Computed values

According to r2SCAN+rVV10, ZnIn2S4 (I-4) has an average volume per atom of 24 Å^3/atom. Experimentally, ZnIn2S4 (R3m) has a volume of 22.90 Å³/atom (diffraction).
At the DFT (r2SCAN) level, SrPtO3 (Cmcm) shows a decomposition energy per O2 released of 2.17 eV per molecule and a first-stage gravimetric O2 release capacity of 2.1 %.
At the DFT (PBE) level, Sr(IO3)2 (C2/c) shows a formation energy of -1.0 eV/atom. Experiment gives Sr(IO3)2 (P-1) a formation enthalpy of -1019.2 kJ/mol (298 K).
According to DFT (r2SCAN), cubic cadmium(II) telluride has a magnetization M of 0.0 Bohr magnetons per atom.
At the r2SCAN+rVV10 level, Ag2TcI6 (R-3) shows a magnetization M of 0.0 Bohr magnetons per atom.
According to DFT (r2SCAN), rhombohedral LaSb5O12 (R-3m) has an average volume per atom of 14 Å^3/atom. Experiment gives it a volume of 13.96 Å³/atom (293 K, diffraction).
According to DFT (PBE), rhombohedral RbGdTe2 (R-3m) has a max. atomic moment of 6.92 Bohr magnetons, a μ0M of 0.00 T and an energy advantage of parallel spin alignment over the best alternative arrangement of -5 meV per magnetic atom.
At the DFT (r2SCAN) level, cubic Li7Sn (Pm-3) shows an average volume per atom of 19 Å^3/atom.
At the DFT (r2SCAN) level, trigonal Li2Cu5S5 (P3m1) (spin polarization neglected) shows a formation energy of -0.5 eV/atom.
At the DFT (PBEsol) level, tetragonal Rb2Ni5Se5 (I4/m) shows an average volume per atom of 21 Å^3/atom.
At the DFT (r2SCAN) level, monoclinic Cs2Zn3N2S (Cc) shows a mass density of 4.32 g/cc, an E_hull (compound itself excluded from the hull) of 54 meV atom⁻¹ and an E_coh of 2.72 eV/atom.
According to DFT (r2SCAN), tetragonal MnTi3N4 (I4/mmm) has a max. atomic moment of 3.43 Bohr magnetons, a μ0M of 0.00 T, an absolute value of the spin polarization at EF of 0.0 % and an energy advantage of parallel spin alignment over the best alternative arrangement of -24.6 meV per magnetic atom.
At the HSE06+D3 level, cubic manganous fluoride (Fm-3m) shows an average volume per atom of 11 Å^3/atom. When MnF2 (P42/mnm) is measured, the volume is 13.11 Å³/atom (diffraction).
At the hybrid DFT (HSE06) level, K2SbCl6 (P-1) shows a calculated energy gap of 0.7 eV.
According to r2SCAN+D4, cubic PBrCl4 (P-43m) has a magnetization M of 0.0 Bohr magnetons per atom.
At the hybrid DFT (HSE06) level, CdGaAlTe4 (I-4) shows a calculated direct band gap of 1.61 eV.
At the DFT (r2SCAN) level, CaEu2H4Br2 (I4/mmm) shows a formation energy of -1.3 eV/atom.
At the hybrid DFT (HSE06) level, TmTiSbO6 (P312) (remark: 4f levels left out) shows a calculated direct band gap of 4.77 eV.
According to r2SCAN+rVV10, cubic Ba2HgBi6 (Fm-3m) has a modulus of rigidity of 5 GPa and an elastic modulus of 14.4 GPa.
According to DFT (r2SCAN), Hf3CuAu2In3 (P-4m2) has an average volume per atom of 21 Å^3/atom.
At the DFT (PBE) level, tetragonal BaPtAl4Si2 (P4/mmm) shows a magnetization M of 0.0 Bohr magnetons per atom.
According to r2SCAN+U, rhombohedral ZnNi2WO6 (R3) has a magnetization M of 0.0 Bohr magnetons per atom.
According to DFT (r2SCAN), tetragonal TiCrH4 (P4/mmm) has a magnetization M of 0.4 Bohr magnetons per atom.
At the DFT (PBE) level, HfFe4Si3 (R-3m) shows a formation energy of -0.5 eV/atom.
At the DFT (r2SCAN) level, monoclinic Cr2VS4 (C2/m) shows a calculated direct band gap of 0.48 eV.
According to r2SCAN+U, rhombohedral Ba2FeTiO6 (R-3m) has a max. atomic moment of 4.04 Bohr magnetons, a μ0M of 0.00 T and an energy advantage of parallel spin alignment over the best alternative arrangement of -6 meV per magnetic atom.
According to DFT (r2SCAN), cubic RuIrP (F-43m) has a magnetization M of 0.0 Bohr magnetons per atom.
According to DFT (PBE), tetragonal CaNd2S2F4 (I4/mmm) has a modulus of rigidity of 47 GPa and an elastic modulus of 121 GPa.
At the DFT (PBE) level, rhombohedral RbPt2S3 (R-3m) shows a formation energy of -0.7 eV/atom.
According to DFT (r2SCAN), hexagonal SrGa2Bi2 (P6_3/mmc) has a formation energy of -0.4 eV/atom.
At the DFT (r2SCAN) level, tetragonal Sr4FeSnO8 (P4/mmm) shows a mass density of 5.53 g/cc, an E_hull (compound itself excluded from the hull) of 19 meV atom⁻¹, an E_coh of 5.27 eV/atom and a DOS(EF) of 0.05 per eV per atom.
According to DFT (r2SCAN), rhombohedral Ta6Zn7 (R-3m) has a mass density of 12.92 g/cc, an E_hull (compound itself excluded from the hull) of -25 meV atom⁻¹, an E_coh of 4.62 eV/atom and a DOS(EF) of 0.33 per eV per atom.